DFT results

At the DFT-r2SCAN level, the (001) alpha-PbO2-type SnO$_2$ surface (Pbcn) (10.6 Å thick layer) shows an E$_{vac}$ − E$_{CBM}$ of 6.74 eV. As measured, SnO2 (rutile, P42/mnm) has an electron affinity of 4.5 eV (approximate, from conduction band minimum versus vacuum).
According to DFT-PBEsol, the (110) 3C-SiC surface (10.8 Å film with H-terminated surfaces) has an E$_{vac}$ − E$_{CBM}$ of 3.39 eV.
At the DFT-r2SCAN level, the (110) surface of zinc-blende ZnSe (F-43m) (8.0 Å film) shows an E$_{vac}$ − E$_{CBM}$ of 3.56 eV. In experiments on it, the electron affinity is 4.12 eV ((110) face, photoemission ionisation energy minus band gap).
At the DFT-PBEsol level, the (110) face of cubic Ba$_2$YNbO$_6$ (barium yttrium niobium oxide) (Fm$\bar{3}$m) (12.0 Å thick layer) shows an E$_{vac}$ − E$_{CBM}$ of 2.68 eV.